crystal & space group & case & theory & remark & result & experiment \\
\hline
tungsten sulfide WS$_{2}$ & P6$_{3}$/mmc & - & PBE+D3(BJ) & - & softest optical mode frequency at q = 0 (negative if unstable) 29.22 cm⁻¹; ⟨ε$_{∞}$⟩ 11.63; direction-averaged n(0) 3.410 & refractive index = 2.44 (layered, uniaxial, at 1550 nm, along c, spectroscopic ellipsometry); WS2 (3R, R3m): electronic permittivity = 6.8 (along c, from reflectance at 0.83 um, at liquid-nitrogen temperature) \\
Ge2 Pt3 Si1 Ti3 & C222$_{1}$ & - & PBE & - & volume per atom 17.6 Å³ per atom & - \\
Fe-Co compound Fe$_{3}$Co & Pm-3m & - & MACE-MPA-0 (machine-learned potential) & - & volume per atom 11.8 Å³ per atom & - \\
Al2O3 & R3m & +2.4% uniaxial strain along [0001] & PBE+D3 & doubtful & volume per atom 9.3 Å³ per atom & unstrained Al2O3 (R-3c): volume = 8.47 Å³/atom (300 K, diffraction) \\
S3 Se1 Sn1 Ti1 & - & isolated sheet, +3% biaxial strain in its plane & LDA & - & nearest-neighbor distance averaged over all atoms 2.473 Å; separation of the outermost nuclei along the surface normal 2.926 Å; min. S–1NN distance 2.384 Å; maximum distance from S to its first-shell neighbors 2.725 Å & - \\
Cu6AlSn & Pmm2 & - & r2SCAN+D3(BJ) & doubtful: it includes the strain energy of another functional's geometry & heat of formation -0.08 eV per atom & - \\
Mg-Y-Au-Cd compound MgYAuCd & F-43m & - & PBE & - & heat of formation -0.55 eV per atom & - \\
magnesium cadmium zinc sulfide Mg$_{3}$Cd$_{3}$Zn$_{2}$S$_{8}$ & C2/m & at 6 GPa & PET-OMat-S (machine-learned potential) & - & volume per atom 17.5 Å³ per atom & - \\
lanthanum vanadium aluminum oxide La$_{2}$VAlO$_{6}$ & P4/mmm & - & PBEsol & - & heat of formation -3.19 eV per atom & - \\
silver iron manganese oxide Ag$_{2}$FeMn$_{3}$O$_{8}$ & Pmc2$_{1}$ & - & PBE+U & - & heat of formation -1.47 eV per atom & - \\
Fe-Pt-Ni compound Fe$_{2}$PtNi$_{9}$ & P4/mmm & - & EAM (force field) & - & softest optical mode frequency at q = 0 (negative if unstable) 91.70 cm⁻¹ & - \\
barium manganese arsenide BaMn$_{2}$As$_{2}$ & I4/mmm & -1% biaxial strain in the (001) plane & LDA & - & highest spin magnetic moment among all atomic sites 2.802 μ_B & BaMn2As2 (I4/mmm): ordered moment = 3.88 μB (for Mn, at 10 K, by neutron diffraction, on a powder) \\